Calculations on monoclinic ordered YTa₀.₅Nb₀.₅O₄ (C2) (biaxially strained by +2.25% in the (010) plane) with PBE yield an atomic volume of 13 Å^3/atom.
With SevenNet-0 (machine-learned potential), we obtain for monoclinic LiCo₂O₄ (P2/m) (uniaxial strain ε = -0.75% along [010]) an atomic volume of 10 Å^3/atom.
Calculations on monoclinic In₄BP₅ (Cm) (biaxially strained by +2% in the (001) plane) with GFN1-xTB (tight binding) yield an atomic volume of 24 Å^3/atom.
With PET-OMAD-S+D3(BJ) (machine-learned potential), we obtain for trigonal PbGeP₂ (P3m1) an atomic volume of 25 Å^3/atom.
Calculations on C3Si3N8 (Pm) with PBEsol yield an atomic volume of 8 Å^3/atom.
With PBE, we obtain for Hf2ZrTiO8 (R3m) (at 6 GPa) an atomic volume of 10 Å^3/atom.
With MACE-MPA-0 (machine-learned potential), we obtain for trigonal MnZnSe₂ (P3m1) an atomic volume of 25 Å^3/atom.
In experiments on ZrO2 (Fm-3m), the volume is 11.34 Å³/atom (diffraction). With MS2, we obtain for cubic ZrO₂ (Fm3̄m) an atomic volume of 11 Å^3/atom.